DFT results

Na2Ga7Ge (sodium gallium germanide) in P-4m2; r2SCAN+rVV10; density ρ: 5.12 g/cm³; cohesive energy Ec: 2.90 eV/atom; DOS(EF): 0.194 per eV per atom
FeGeSi30 in P1, neutral Fe monovacancy; r²SCAN; vacancy-induced Δμ_tot: 0.00 μ_B
Ba3CaP2Br2 in Cm; r²SCAN; magnetization M: 0.00 μB/atom
Ag2AlBSe4 in I-4; r2SCAN+rVV10; bulk modulus K: 70 GPa
Na5Zr2F13 (sodium zirconium fluoride) in C2/m; r2SCAN+rVV10; E_f: -3.61 eV/atom
hexagonal tantalum diboride, (11-22) facet; LDA; surface energy γ: 2.25 J/m²
SrGaSiH in P3m1, (0001) facet; r2SCAN+rVV10 (remark: may be polar); surface energy γ: 0.83 J/m²
MgTi11O20 (magnesium titanium oxide) in Cm; r2SCAN+U; shear elastic modulus: 67 GPa; Young's modulus: 177 GPa
BaDyCuTe3 (barium dysprosium copper telluride) in Cmcm; r2SCAN+rVV10; bulk modulus K: 43 GPa
Zr2PSe2 in R-3m; r²SCAN; E_f: -1.56 eV/atom
Zr5Ti7O24 in Pc, interstitial Co; the study of a defect (r2SCAN, against HSE06's band edges); defect formation energy at mid-gap under the most favorable growth conditions: -0.35 eV; formation energy of the interstitial with the Fermi level at midgap, referenced to the pure element: -0.35 eV
Ag3P2O7 in Imma; r²SCAN; bulk modulus K: 69 GPa
Pd4InSb (palladium indium antimonide) in Pnma; r²SCAN; E_f: -0.48 eV/atom
Pd2F5 (palladium fluoride) in P-1; r²SCAN; shear elastic modulus: 21 GPa; Young's modulus: 56 GPa
TiNb3O6 (titanium niobium oxide) in R-3; HSE; calculated minimum direct band gap: 1.54 eV
Zr5C3As2 in R-3m, (01-15) surface; GGA-PBEsol; surface energy γ: 1.91 J/m²
ScZr2Bi in Cmcm; r²SCAN; bulk modulus K: 80 GPa
TlLa4Te3 in I4/mmm; r2SCAN+rVV10; magnetization M: 0.00 μB/atom
maricite-type AgMnVO4, neutral O monovacancy; r2SCAN+U; vacancy-induced Δμ_tot: 0.00 μ_B
Cu2ZnSiSe3S in Cm, (010) facet; r²SCAN (remark: on (010), C next to Cu, H to Cu and Se); energy barrier for CH4 dissociation from the molecularly adsorbed state (r²SCAN): 1.78 eV; r²SCAN barrier height Eb for dissociative chemisorption of gaseous CH4: 1.675 eV; TS energy for CH4 bond scission calculated with the r2SCAN meta-GGA: 1.67 eV
Cd3O2S in Cmc21, (100) facet; r²SCAN; surface energy γ: 0.67 J/m²
Zr4CN3 in R-3m, dilute Mg impurity; r²SCAN; Zr-site substitutional solution enthalpy of Mg: -1.00 eV; solution energy of Mg on the Zr site at saturation: 0.12 eV; change in supercell volume on replacing one zirconium atom with magnesium: -2.9 Å^3
Sr2Zn2Al intermetallic in Immm, (001) facet; r²SCAN; surface energy γ: 0.57 J/m²
BiRuO5 (bismuth ruthenium oxide) in P1; HSE; calculated minimum direct band gap: 1.28 eV
FeNi2 intermetallic in Immm; r²SCAN; density ρ: 8.76 g/cm³; energy relative to the most stable decomposition products: 37 meV per atom; cohesive energy Ec: 4.74 eV/atom; DOS(EF): 0.63 per eV per atom [measured: FeNi2 (awaruite, Pm-3m): density 8.1 g/cm³ (natural mineral, specific gravity, minor Co, S and SiO2)]
Sr2CuO2Br in R-3m, (10-14) facet; r2SCAN+rVV10; surface energy γ: 0.63 J/m²
Sn2SiS6 in Ibam; HSE; calculated minimum direct band gap: 2.91 eV; calculated band gap with SOC: 2.70 eV
Zr3Cu4Si2 in P-62m; r²SCAN; V/N: 15.4 Å³ per atom [measured: volume 15.55 Å³/atom (diffraction)]
Zn8Ge4Si4AsP15 in P1, (1-31) surface; r²SCAN; surface energy γ: 0.95 J/m²
Ge2Te3 in P-1; r2SCAN+rVV10; density ρ: 4.97 g/cm³; energy relative to the most stable decomposition products: 15 meV per atom; cohesive energy Ec: 3.17 eV/atom
Sr2Pb2CuFeO6 in Pmc21; r2SCAN+U; density ρ: 7.11 g/cm³; energy relative to the most stable decomposition products: 7 meV per atom
YZr5N6 (yttrium zirconium nitride) in C2/m; GGA-PBEsol; bulk modulus K: 252 GPa